ZrNiGe (zirconium nickel germanide) (space group P63mc, no. 186), (11-20) slab, slab thickness = 8.1 Å by DFT (PBEsol) → γ_surf 2.31 J/m^2
SrAu3Zn2 (space group P6/mmm), Li substituting for Zn, 8.33% Li by DFT (r2SCAN) → DOS within ~0.4 eV of EF 0.369 states/eV per atom
CdSnS2 (cadmium tin sulfide) (space group P63mc, no. 186) by GAM (remark: doubtful: it includes the strain energy of another functional's geometry) → formation energy from the elements -0.35 eV atom⁻¹
rutile MgF2 (space group P42/mnm) by r2SCAN+D4 → mean atomic volume 10.8 Å³/atom [lab value: volume 10.73 Å³/atom (diffraction)]
NaMnO4 (sodium permanganate) (space group P21/c, no. 14), neutral V_Mn, 24-atom supercell, elemental reference states by hybrid DFT (HSE06) (remark: doubtful: it includes the strain energy of another functional's geometry) → E_f 3.80 eV
Mg-Ta-Rh compound MgTaRh2 (space group I4/mmm, no. 139) by PET-OMAD-S (machine-learned potential) → elastic stiffness c44 98.69 GPa, Poisson's ratio (Voigt–Reuss–Hill average) 0.325, aggregate compressional wave velocity VP 5.130 km s⁻¹, transverse acoustic velocity vT in polycrystalline form 2.611 km s⁻¹, Debye characteristic temperature from elastic data 353.3 K
Ba4TeSe3 (space group Im-3m, no. 229) by hybrid DFT (HSE06) → ρ_calc 5.760 g cm⁻³, mean nearest-neighbor separation 3.497 Å, unit cell dimension a 8.077 Å, average distance d_avg from Te to the 8 nearest atoms 3.497 Å, average distance d_avg from Se to the 8 nearest atoms 3.497 Å
BaH2SiP4O14 (space group P-1), N substituting for O (site 5 of 7), 3.57% N by DFT (PBEsol) (remark: doubtful: the result may have an error that comes from the set-up or the analysis) → maximum local spin moment 0.286 Bohr magnetons
Al3P2As (space group P3m1, no. 156), neutral H_i, 24-atom supercell by DFT (r2SCAN) → maximum host-atom displacement 0.597 Å
Mg2CdZn5O8 (magnesium cadmium zinc oxide) (space group P3m1, no. 156), neutral Zn_Mg (site 1 of 2), 48-atom supercell, elemental reference states by MS-PBEl (remark: doubtful: it includes the strain energy of another functional's geometry) → E_f 2.55 eV
HfTiPtS6 (hafnium titanium platinum sulfide) (space group P3m1, no. 156), neutral Pt_i, 36-atom supercell, elemental reference states by SevenNet-0+D3(BJ) (machine-learned potential) → E_f 0.13 eV
TiCu6GeSe8 (space group I-4m2, no. 119) by MS1 → DOS within ~0.4 eV of EF 0.529 states/eV per atom